With DFT (r2SCAN), we obtain for Al₂Ti₅C₃ MAX phase a shear modulus of 132 GPa and a Young's modulus E of 310 GPa.
With r2SCAN+rVV10, we obtain for 8H-SiC a shear modulus of 203 GPa and a Young's modulus E of 470 GPa. As measured, SiC (phase not stated) has a shear modulus of 169 GPa (296 K, listed among synthetic fibers) and a Young's modulus of 400 GPa (fibre).
Calculations on Sn₂Sc₆O (P3̄m1, no. 164) with DFT (r2SCAN) yield a shear modulus of 49 GPa and a Young's modulus E of 124 GPa.
Calculations on Li₁₂K₃CsSi₄O₁₆ (I4/m, no. 87) with DFT (r2SCAN) yield a shear modulus of 41.4 GPa and a Young's modulus E of 104 GPa.
Calculations on VPd3 (Pm-3m) with DFT (r2SCAN) yield a shear modulus of 82 GPa and a Young's modulus E of 214 GPa. Experiment gives VPd3 (I4/mmm) a shear modulus of 75.5 GPa (ultrasonic sound velocities at 10 MHz).
Calculations on Ga₂Re (P6₂22, no. 180) (spin-paired calculation) with DFT (r2SCAN) yield a shear modulus of 106 GPa and a Young's modulus E of 269 GPa.
Calculations on α-MnSO₄ with r2SCAN+U yield a shear modulus of 37 GPa and a Young's modulus E of 94 GPa.
Calculations on Bi₂La₅Sb₂ (Cmce, no. 64) with r2SCAN+rVV10 yield a shear modulus of 20 GPa and a Young's modulus E of 52 GPa.
With DFT (r2SCAN), we obtain for NaCaRh4Ge4 (P4/mmm) a shear modulus of 51 GPa and a Young's modulus E of 131 GPa.
With DFT (r2SCAN), we obtain for calcite-type CrBO₃ a shear modulus of 125 GPa and a Young's modulus E of 314 GPa.
With r2SCAN+rVV10, we obtain for Gd₂Li₂Sb₂Se₉ (Pbam, no. 55) a shear modulus of 17 GPa and a Young's modulus E of 44 GPa.
With r2SCAN+rVV10, we obtain for NaBaCa (Imma) a shear modulus of 8 GPa and a Young's modulus E of 20 GPa.